O2 Po1 (space group #225), +2% biaxial strain in the (001) plane / HSE / cell volume per atom 13.7 Å^3/atom [experiment: unstrained O2 Po1 (Fm-3m): volume 15.33 Å³/atom (diffraction)]
F6 Ga1 Li1 Rb2 (space group #225) / rev-vdW-DF2 / cell volume per atom 14.0 Å^3/atom [experiment: F6 Ga1 Li1 Rb2 (R-3m): volume 14.17 Å³/atom (diffraction)]
Mo1 N1 Nb1 (space group #129), -1% biaxial strain in the (001) plane / HSE / lowest zone-centre optic mode frequency (negative when imaginary) 150.5 1/cm
Mo1 Ru2 Si1 (space group #123) / GGA-PBEsol / formation energy -0.40 eV atom⁻¹
Cd1 Mg2 S4 Zn1 (space group #121) / r²SCAN / formation energy -1.28 eV atom⁻¹
Ga3 In3 P4 Sb2 (space group #8), +1.6% biaxial strain in the (001) plane / B3PW91 / calculated lowest direct band-gap energy E_dir 0.987 eV
As3 Hf1 Y2 (space group #164), on the lattice of Y2HfP3 / r²SCAN / electron-phonon resistivity at 300 K 20.0 uOhm cm
AlB2N3 (space group I-4m2), at 3 GPa / GGA-PBEsol (remark: without LO-TO splitting) / highest phonon wavenumber at q = 0 (without LO–TO splitting) 1115 1/cm